Computed values

Task: estimate the r²SCAN+U+rVV10 result for Ni(OH)$_3$·H$_2$O (#7).
Answer: magnetic moment 0.10 μB/atom

In experiments on YOCl (P4/nmm), the formation enthalpy is -1005 kJ/mol (powder, 298 K, solution calorimetry in 4 N HCl).
Task: estimate the optB86b-vdW result for YOCl (#59).
Answer: formation energy -3.27 eV/atom

Q: What does r²SCAN give for intermetallic MnNi$_2$Be$_2$ (#123)?
A: The density is 6.55 g/cm³, the cohesive energy is 4.37 eV/atom and the states at Fermi level is 0.375 per eV per atom.

Task: estimate the r²SCAN+U result for TlCrF4 (P4/mbm).
Answer: magnetic moment 0.00 μB/atom

Task: estimate the GGA-PBE result for intermetallic Ba$_4$PtBi$_2$ (#122).
Answer: formation energy -0.86 eV/atom

Task: estimate the r²SCAN+rVV10 result for H$_2$SeO$_3$ (#2).
Answer: magnetic moment 0.00 μB/atom

Task: estimate the GGA-PBEsol result for KTl$_2$GaF$_6$ (potassium thallium gallium fluoride) (#148).
Answer: density 6.17 g/cm³

Experimentally, CdMnTe2 (alloy, F-43m) has a band gap of 2.2 eV (293 K, optical absorption edge).
Task: estimate the r²SCAN+rVV10 result for CdMnTe$_2$ (cadmium manganese telluride) (#26).
Answer: calculated band gap 2.06 eV

Task: estimate the r²SCAN result for intermetallic Lu$_3$Pt$_4$ (#148).
Answer: formation energy -1.32 eV/atom

Q: What does rev-vdW-DF2 give for Ag$_2$TiBr$_6$ (silver titanium bromide) (#12)?
A: The calculated least direct gap is 0.62 eV.

Q: What does r²SCAN+rVV10 give for Mn$_4$RbAsTe$_3$ (#38)?
A: The largest atomic moment is 4.04 μB, the magnetisation is 0.00 T and the lead of parallel spins over the best other order is -382 meV per magnetic atom.

Q: What does r²SCAN give for CaB$_2$S$_4$ (#82)?
A: The calculated band gap is 3.75 eV.